intermetallic Zr$_{3}$Tc$_{2}$Al (space group P4/mmm)
functional: r²SCAN
formation energy per atom: -0.50 eV/atom

Sb3AsS6 (space group Pmc21)
functional: r2SCAN+D4
formation energy per atom: -0.26 eV/atom

Be15MoO16 (space group I-42m)
functional: r²SCAN
formation energy per atom: -2.67 eV/atom

cerium magnesium silicide (Ce$_{2}$MgSi$_{2}$) (space group P4/mbm)
functional: r²SCAN
formation energy per atom: -0.67 eV/atom

intermetallic AuGa (space group P2$_{1}$/m)
functional: r²SCAN
formation energy per atom: -0.20 eV/atom

tristrontium aluminate (space group R$\bar{3}$c)
functional: r²SCAN
formation energy per atom: -3.19 eV/atom
measured: Sr3Al2O6 (Pa-3): formation enthalpy = -3544.7 kJ/mol, or -3.3398 eV/atom (298 K)

RbFeCl4 (space group Pnma)
functional: r2SCAN+U+rVV10
formation energy per atom: -1.50 eV/atom

potassium neodymium copper sulfide (KNd$_{2}$CuS$_{4}$) (space group Cmcm)
functional: r2SCAN+rVV10
formation energy per atom: -1.90 eV/atom

lutetium nitride (Lu$_{6}$N$_{5}$) (space group C2/m)
functional: r²SCAN
formation energy per atom: -1.86 eV/atom

bismuth indium oxide (Bi$_{3}$In$_{5}$O$_{12}$) (space group Ia$\bar{3}$d)
functional: HSE06
formation energy per atom: -1.32 eV/atom

barium indium oxide (Ba$_{3}$In$_{2}$O$_{6}$) (space group Pmc2$_{1}$)
functional: r²SCAN
formation energy per atom: -2.31 eV/atom

hexagonal yttrium indium oxide (space group P6$_{3}$cm)
functional: r2SCAN+rVV10
formation energy per atom: -2.91 eV/atom

ordered Sc$_{1.5}$Al$_{0.5}$N (space group P6$_{3}$/mmc)
functional: r2SCAN+rVV10
formation energy per atom: -1.62 eV/atom

Li2TiTeO6 (space group Pnn2)
functional: r²SCAN
formation energy per atom: -2.21 eV/atom

hafnium zinc germanide (Hf$_{24}$ZnGe$_{16}$) (space group P4/m), without spin polarization
functional: r²SCAN
formation energy per atom: -0.70 eV/atom

CdTiO3 (space group Pna21)
functional: r²SCAN
formation energy per atom: -2.52 eV/atom
measured: CdTiO3 (R-3): formation enthalpy = -1231 kJ/mol (298 K, Barin's thermochemical tables)

ordered GaSb$_{0.5}$P$_{0.5}$ (space group I$\bar{4}$2d)
functional: HSE06
formation energy per atom: -0.35 eV/atom

calcium aluminum iridium oxide (Ca$_{3}$Al$_{8}$IrO$_{16}$) (space group Cm)
functional: r²SCAN
formation energy per atom: -3.00 eV/atom

lithium tin selenide (Li$_{4}$Sn$_{3}$Se$_{8}$) (space group R$\bar{3}$m)
functional: r²SCAN
formation energy per atom: -0.82 eV/atom

CaTi4N6 (space group Cmcm)
functional: r²SCAN
formation energy per atom: -1.68 eV/atom

cubic Pt$_{3}$Al
functional: r²SCAN
formation energy per atom: -0.72 eV/atom
measured: Pt3Al (P4/mbm): formation enthalpy = -280 kJ/mol (quoted from the de Boer 1988 and Pretorius 1991 compilations)

palladium aluminum silicide (Pd$_{4}$Al$_{3}$Si) (space group R3)
functional: r²SCAN
formation energy per atom: -0.82 eV/atom

Cu2CdGeTe4 (space group Pmn21)
functional: r2SCAN+rVV10
formation energy per atom: -0.19 eV/atom

Pt$_{5}$SiSb (space group P4/mmm)
functional: r²SCAN
formation energy per atom: -0.44 eV/atom

thulium nickel boride (TmNiB$_{4}$) (space group Pbam)
functional: r²SCAN
formation energy per atom: -0.62 eV/atom

Cu$_{2}$MgGeSe$_{4}$ (space group Pmn2$_{1}$)
functional: r²SCAN
formation energy per atom: -0.58 eV/atom

ZnSiBi$_{2}$ (space group I$\bar{4}$2d)
functional: r²SCAN
formation energy per atom: 0.19 eV/atom

strontium tantalum oxide (Sr$_{4}$Ta$_{3}$O$_{10}$) (space group I4/mmm)
functional: r²SCAN
formation energy per atom: -3.10 eV/atom

intermetallic Eu$_{2}$MgGa$_{3}$ (space group Cm)
functional: r²SCAN
formation energy per atom: -0.51 eV/atom

barium copper manganese oxide (Ba$_{7}$Cu$_{16}$MnO$_{16}$) (space group I$\bar{4}$2m)
functional: r2SCANh
formation energy per atom: -1.44 eV/atom

Ru4AlGe3 (space group P4/mmm)
functional: r²SCAN
formation energy per atom: -0.37 eV/atom

ZrGe$_{2}$O$_{6}$ (space group P4$_{2}$/mnm), without spin polarization
functional: r²SCAN
formation energy per atom: -2.35 eV/atom